Calculations on CuAu-ordered CuGaS2 (space group P-4m2) with DFT-HSE06 (remark: without LO-TO splitting) yield a highest Γ-point phonon frequency of 346 1/cm. As measured, CuGaS2 (chalcopyrite, I-42d) has a highest zone-centre phonon of 372 cm⁻¹ (Raman spectroscopy).
Calculations on Ti6N (space group P-31m) (under biaxial strain of +1.5% in the (0001) plane) with DFT-r2SCAN yield an electronic DOS in a window of about ±0.2 eV centered on the Fermi energy of 0.755 states/eV per atom, a ΔE vs. the undeformed cell of 6.194 meV atom⁻¹ and a mean in-plane stress σ_∥ (positive = tensile) of 4.063 GPa.
Calculations on VWSi2C4 (space group P3m1) with DFT-HSE06 (remark: without LO-TO splitting) yield a highest Γ-point phonon frequency of 864 1/cm.
With WC, we obtain for RbMoTeO6 (space group P312) (uniaxial [0001] strain of -1%) an electronic DOS in a window of about ±0.2 eV centered on the Fermi energy of 0.207 states/eV per atom.
Calculations on NaCaLaBr6 (space group P3) with DFT-PBEsol yield a static k value of 11.
Calculations on NbPt2 (space group Immm) (shear strain of +1.5% between the [100] and [001] directions) with PET-OMAD-S (machine-learned potential) (remark: without LO-TO splitting) yield a highest Γ-point phonon frequency of 198 1/cm.
Calculations on Ti4TaCo3 (space group P4/mmm) with DFT-PBEsol yield an elastic stiffness constant C33 of 232.6 GPa, an elastic stiffness constant C44 of 68.56 GPa, a Poisson's ratio (Voigt–Reuss–Hill average) of 0.361, a v_L (polycrystal) of 5.600 km s⁻¹, an aggregate shear-wave velocity V_S of 2.614 km s⁻¹ and a Debye characteristic temperature from elastic data of 366.1 K.
Calculations on Ag2Au2SnPbO4 (space group C2) with DFT-PBEsol yield a volume per atom of 17 Å3/atom.
With DFT (LDA), we obtain for Sn3S2Se4 (space group P-3m1) (under biaxial strain of +1.5% in the (0001) plane) (remark: doubtful: it relaxed to a cell whose proportions differ from the given one's by over 8%) a minimum optical phonon frequency ω_min at the Γ point (imaginary modes negative) of 22.74 1/cm.
With WC, we obtain for Na2AuAs (space group Cmcm) a calculated min. direct gap of 0.332 eV.
With DFT-PBEsol, we obtain for ordered Ba0.5Sr0.5Se0.5Te0.5 (space group R3m) an orientationally averaged effective hole mass (harmonic average) of 0.407 m_e.
Calculations on Ba4N2HCl (space group R-3m) (keeping the Sr4N2HCl lattice) with DFT-r2SCAN yield an average distance from each atom to its closest neighbor of 2.722 Å and a mean first-shell distance ⟨R⟩ for the Ba site of 2.676 Å.
With DFT-PBEsol, we obtain for ordered K0.5Na0.5GaSi (space group P4mm) (keeping the KNaAl2Si2 lattice) (remark: doubtful) an electronic DOS in a window of about ±0.2 eV centered on the Fermi energy of 0.140 states/eV per atom.
Calculations on CaAu5Zn (space group I-4m2) with DFT-HSE06 yield a formation enthalpy of -0.4 eV atom⁻¹.
Calculations on B2NP (space group P-4m2) (under biaxial strain of +1.6% in the (001) plane) with PET-OMat-S (machine-learned potential) yield a volume per atom of 9 Å3/atom.
With DFT-HSE06, we obtain for ZrRhPdCu (space group Pmmm) a minimum optical phonon frequency ω_min at the Γ point (imaginary modes negative) of 139.5 1/cm.
Calculations on Al2CO (space group I-42d) (+2% uniaxial strain along [100], other dimensions held) with DFT-r2SCAN yield a ΔE vs. the undeformed cell of 2.816 meV atom⁻¹ and a uniaxial stress σ (positive in tension) of 4.276 GPa.
Calculations on CaTe (space group P6_3/mmc) with DFT-PBEsol (remark: without LO-TO splitting) yield a highest Γ-point phonon frequency of 251 1/cm.
Calculations on Sr2Sc2O5 (space group C2/m) with MACE-MPA-0 (machine-learned potential) yield an arithmetic mean of the Voigt and Reuss shear moduli of 45.97 GPa, a VRH Young's modulus of 116.8 GPa, a Poisson's ratio (Voigt–Reuss–Hill average) of 0.270, a v_L (polycrystal) of 5.907 km s⁻¹, an aggregate shear-wave velocity V_S of 3.316 km s⁻¹ and a Debye characteristic temperature from elastic data of 443.2 K.
Calculations on Ni3In2Ge (space group P6/mmm) ((11-20) plane strained biaxially by -2.4%, remaining dimensions unchanged) with optB86b-vdW yield a calculated band-gap energy of 0.0 eV.
With DFT-PBEsol, we obtain for Pb3S2Te (space group P-3m1) a volume per atom of 28 Å3/atom.
Calculations on Mo5Si (space group Cmmm) with TPSS (remark: doubtful: it includes the strain energy of another functional's geometry) yield a formation enthalpy of -0.1 eV atom⁻¹.
With DFT-r2SCAN, we obtain for MgZn5S3Te3 (space group P3m1) a minimum optical phonon frequency ω_min at the Γ point (imaginary modes negative) of 29.06 1/cm, a mean phonon thermal conductivity κ_ph at a temperature of 300 K of 6.226 W/(m K), a κ_L perpendicular to c at 300 K of 7.085 W/(m K) and an average lattice thermal conductivity of the isotopically pure crystal at 300 K of 6.425 W/(m K).
With MS2, we obtain for MgCd4Se5 (space group I-4m2) an orientationally averaged effective hole mass (harmonic average) of 0.315 m_e.
Calculations on HfZr2Pd (space group P4/mmm) with DFT-HSE06 yield an elastic stiffness constant C33 of 130.4 GPa, an elastic stiffness constant C44 of 70.59 GPa, a Poisson's ratio (Voigt–Reuss–Hill average) of 0.329, a v_L (polycrystal) of 4.397 km s⁻¹, an aggregate shear-wave velocity V_S of 2.219 km s⁻¹ and a Debye characteristic temperature from elastic data of 270.5 K.
With PBEsol+DMFT, we obtain for Ti2FeSn3 (space group Cmmm) (remark: not the ground state) a largest persistent d-electron local moment in the paramagnet of 1.159 μ_B, a maximum instantaneous local moment of a d shell of 2.050 μ_B and a mass enhancement factor of 2.013.
With DFT-PBEsol, we obtain for ordered Mg0.4Zn0.6Te (space group I-4m2) (remark: without LO-TO splitting) a highest Γ-point phonon frequency of 300 1/cm.
With DFT (LDA), we obtain for SrLaAu2Sb2 (space group P-3m1) a volume per atom of 26 Å3/atom.
Calculations on CaScPt2Zn (space group I-4m2) with DFT-PBEsol yield a minimum optical phonon frequency ω_min at the Γ point (imaginary modes negative) of 84.42 1/cm, a basal-plane resistivity due to electron-phonon scattering at 300 K of 25.04 μΩ-cm, a 300 K lattice-scattering resistivity along c of 14.67 μΩ-cm, an electron-phonon coupling strength λ of 0.260 and an electronic mean free path at T = 300 K of 8.871 nm.
Calculations on Al2B5N6P (space group R3m) with optB88-vdW yield an electronic DOS in a window of about ±0.4 eV centered on the Fermi energy of 0.034 states/eV per atom.
With DFT (LDA), we obtain for GaAsO4 (space group Cmmm) (remark: without LO-TO splitting) a highest Γ-point phonon frequency of 803 1/cm.
With DFT-r2SCAN, we obtain for Ta3Nb3As3Sb2P (space group C2) (under biaxial strain of -1.5% in the (001) plane) a largest Nb–ligand distance in the first coordination shell of 2.740 Å and a relative change in the (001) interplanar spacing of 0.654 %.